First-principles data

r2SCAN+U gives NiMn2F6 in C2/m a volume of 11.6 Å^3/atom.

DFT (r2SCAN) gives HfVC in P4/nmm a volume of 13.3 Å^3/atom.

DFT (PBE) predicts that Tl4HfS4 in Cc has a volume of 32.6 Å^3/atom. Experiment gives Tl4HfS4 (P-1) a volume of 26.25 Å³/atom (296 K, diffraction).

r2SCAN+rVV10 predicts that CrIBr2 in P-1 has a volume of 29.3 Å^3/atom.

DFT (r2SCAN) gives BeB6As3 in R-3 a volume of 12.2 Å^3/atom.

r2SCAN+rVV10 gives wurtzite-derived orthorhombic zinc tin nitride in Pna2_1 a volume of 13.4 Å^3/atom.

r2SCAN+rVV10 predicts that LaAgAs2 in P4/nmm has a volume of 22.3 Å^3/atom.

DFT (r2SCAN) gives Tl-1201 (TlBa2CuO5) a volume of 15.3 Å^3/atom. As measured, it has a volume of 15.71 Å³/atom (diffraction).

r2SCAN+rVV10 gives TiO(OH)2·H2O in Cm a volume of 9.7 Å^3/atom.

r2SCAN+rVV10 gives CsScTiO4 in P21/m a volume of 16.4 Å^3/atom.

r2SCAN+rVV10 predicts that ThGeTe in P4/nmm has a volume of 27.2 Å^3/atom.

r2SCAN+rVV10 predicts that Co2TeO6 in P42/mnm has a volume of 9.5 Å^3/atom.

DFT (r2SCAN) predicts that Nd3Pd3Bi4 in R3 has a volume of 27.4 Å^3/atom.

DFT (r2SCAN) predicts that calcium magnesium orthosilicate in C2/c has a volume of 11.2 Å^3/atom. In the lab, CaMgSiO4 (Pnma) shows a volume of 12.20 Å³/atom (diffraction).

DFT (r2SCAN) predicts that CaLaMgH7 in I4mm has a volume of 10.9 Å^3/atom.

DFT (r2SCAN) gives CaMnGa2Si in P4/nmm a volume of 18.8 Å^3/atom.

DFT (PBEsol) predicts that Ag3Sb in P6_3/mmc has a volume of 18.7 Å^3/atom. In the lab, Ag3Sb (Pmm2) shows a volume of 18.69 Å³/atom (diffraction).

r2SCAN+rVV10 gives Ca2BiVO6 in Cmc2_1 a volume of 14.4 Å^3/atom.

DFT (r2SCAN) gives RbCrCl3 in C2/c a volume of 26.9 Å^3/atom.

DFT (r2SCAN) gives U2Mo3Si4 in P2_1/c a volume of 16.9 Å^3/atom.

r2SCAN+rVV10 gives Sc2CS in P6_3/mmc a volume of 15.2 Å^3/atom.

r2SCAN+rVV10 predicts that Zn4MnN4F in I-4 has a volume of 11.6 Å^3/atom.

DFT (PBE) predicts that samarium nitride in P6_3mc has a volume of 19.1 Å^3/atom. As measured, SmN (Fm-3m) has a volume of 15.89 Å³/atom (diffraction).

r2SCAN+rVV10 gives CuF2·2H2O in C2/m a volume of 8.1 Å^3/atom.

DFT (r2SCAN) predicts that BaCo2Si2 in I4/mmm has a volume of 18.7 Å^3/atom.

r2SCAN+U gives Mo2BrF5 in I4_1md a volume of 22.8 Å^3/atom.

DFT (PBE) gives beryllium fluoride in I-4m2 a volume of 19.0 Å^3/atom. In the lab, BeF2 (P6222) shows a volume of 12.43 Å³/atom (diffraction).

DFT (r2SCAN) gives Ta4O7Cl5 in Pmmm a volume of 29.9 Å^3/atom.

r2SCAN+rVV10 gives YBiS3 in Pnma a volume of 23.1 Å^3/atom.

DFT (PBE) predicts that Tl4PbSe3 in I4/mcm has a volume of 29.9 Å^3/atom.

DFT (PBE) gives Ag2Se in Pn-3m a volume of 31.1 Å^3/atom. When Ag2Se (P212121) is measured, the volume is 19.80 Å³/atom (diffraction).

DFT (r2SCAN) gives K5ScO2F4 in P-3m1 a volume of 16.2 Å^3/atom.